Simulation summary

tetragonal GaAlSb2 (P-4m2); revPBE+D3(BJ); V/N 28.5 Å3/atom
RbBa4Sb3O (I4/mcm), -2% biaxial strain in the (001) plane; GGA-PBE; lattice parameter along the a axis 8.873 Å; cell length c 16.86 Å; crystallographic density Dx 5.083 g/cc; average nearest-neighbor distance ⟨dNN⟩ 2.865 Å; shortest O nearest-neighbour distance 2.547 Å; longest center-to-vertex distance in the O coordination polyhedron 2.547 Å [experimental value: unstrained RbBa4Sb3O (I4/mcm): a = 8.937 Å (X-ray diffraction)]
TiNbCo4Al2 (R-3m); PET-OMat-S (machine-learned potential); B0 179 GPa
orthorhombic Fe2CoNi (Pmm2), cell parameters taken from Fe2PdNi; LDA; magnetic moment 1.85 μ_B/atom
α-BiB3O6 (C2), -1.6% uniaxial strain along [001]; HSE; calculated Eg 5.24 eV [experimental value: unstrained BiB3O6 (C2): band gap 4.55 eV (single crystal)]
rhombohedral NaLaTe2 (R-3m); GGA-PBEsol; harmonic mean of the directional hole effective masses 0.789 m_e; shear modulus (VRH average) 16.12 GPa; Young's modulus (Voigt–Reuss–Hill average) 40.79 GPa; C11 59.50 GPa; C12 18.27 GPa
KScSn2O6 (Amm2); GGA-PBE; lattice parameter along the a axis 8.145 Å; lattice parameter b 5.711 Å; cell length c 5.938 Å; crystallographic density Dx 5.019 g/cc; average nearest-neighbor distance ⟨dNN⟩ 2.114 Å
trigonal Cd3S2Se (P3m1), under biaxial strain of -3% in the (0001) plane, other dimensions fixed; Stillinger-Weber (force field); minimum optical phonon frequency ω_min at the Γ point (imaginary modes negative) 71.52 cm-1
trigonal ZnSiAs2 (P3m1); LDA; crystallographic density Dx 4.817 g/cc; average nearest-neighbor distance ⟨dNN⟩ 2.347 Å; lattice parameter along the a axis 3.886 Å; cell length c 6.413 Å; average distance from the Zn site to its 4 nearest neighbors 2.371 Å [experimental value: ZnSiAs2 (chalcopyrite, I-42d): density 4.7 g/cm³]
tetragonal Cu2SnO4 (I-42m); r²SCAN; electronic density of states near the Fermi level (within about 0.2 eV) 0.321 states/eV per atom
Ti2AlC MAX phase (P63/mmc), at 12 GPa; LDA; minimum optical phonon frequency ω_min at the Γ point (imaginary modes negative) 111.0 cm-1
monoclinic TiSn3Se8 (C2/m), under biaxial strain of +1% in the (100) plane; r2SCAN+D3(BJ); elastic strain energy 1.844 meV/atom; ⟨σ∥⟩ (tension positive) 1.177 GPa
rhombohedral ZrSn3S8 (R-3m); AM05; calculated Eg 0.61 eV
CoNi2Si6 (P-3m1), +1.2% uniaxial strain along [0001]; GGA-PBEsol; lattice parameter along the a axis 3.773 Å; cell length c 9.351 Å; crystallographic density Dx 4.966 g/cc; average nearest-neighbor distance ⟨dNN⟩ 2.298 Å; shortest Co nearest-neighbour distance 2.280 Å; longest center-to-vertex distance in the Co coordination polyhedron 2.301 Å
tetragonal BaZn2Ga2 (P4/nmm); GGA-PBE; lattice parameter along the a axis 4.520 Å; cell length c 11.12 Å; crystallographic density Dx 5.955 g/cc; average nearest-neighbor distance ⟨dNN⟩ 2.834 Å
trigonal Sc2Ge2S5 (P-3m1); rev-vdW-DF2; crystallographic density Dx 3.531 g/cc; average nearest-neighbor distance ⟨dNN⟩ 2.598 Å; lattice parameter along the a axis 3.762 Å; cell length c 15.18 Å; average distance from the S site to its first coordination shell 2.655 Å
hexagonal Pt6GeSi2 (P-62m), under biaxial strain of -2% in the (0001) plane; AM05; calculated Eg 0.00 eV
monoclinic Hf4Ti3N7 (C2/m); PET-OMAD-S (machine-learned potential) (remark: without LO-TO splitting); ω_max(Γ) 641 cm-1
monoclinic Cu2InGaO4 (P2/m); HSE; calculated Eg 2.00 eV
rhombohedral InSb3S6 (R3m); PET-OMAD-S+D3(BJ) (machine-learned potential); minimum optical phonon frequency ω_min at the Γ point (imaginary modes negative) 29.27 cm-1
tetragonal GeSi5N8 (I-4), under biaxial strain of +2% in the (001) plane; GFN1-xTB (tight binding); V/N 10.9 Å3/atom
orthorhombic Nb2WMoO8 (Cmm2); GGA-PBE; heat of formation -2.19 eV per atom
GaSe, sheet; r²SCAN; in-plane ⟨Y2D⟩ 77.38 N/m
wurtzite AlP; GGA-PBE; calculated Eg 1.95 eV [experimental value: AlP (phase not stated): band gap 2.45 eV (approximate)]